First-principles data

formula  symmetry  system  theory  calculated band gap [eV]  experiment
PtSe8Zr3  P-3m1, trigonal  -  DFT (LDA)  0.0  -
CaMgS2  Cmcm, orthorhombic  -  DFT (LDA)  2.6  -
D022 Al3Ta  I4/mmm, tetragonal  -  HISS  0.0  band gap 0 eV (metallic, no gap)
TaTe4  P4/mcc, tetragonal  -  TASK  0.0  band gap 0 eV (metallic, no gap)
IrRh  R-3m, rhombohedral  -  DFT-r2SCAN  0.0  -
γ-InSe  R3m, rhombohedral  under an applied pressure of 4.5 GPa  mTASK  1.7  InSe (γ, R3m) at ambient pressure: band gap 1.25 eV (single crystal, 298 K, PL peak energy, exfoliated multilayer flake about 20 nm thick, photoluminescence)
CsRhTe2  R-3m, rhombohedral  -  DFT-HSE06  1.2  -
SrZnO2  Pnma  at 4 GPa  DFT-HSE06  4.0  SrZnO2 (Pnma): band gap 3.95 eV (nanostructure, optical absorption edge)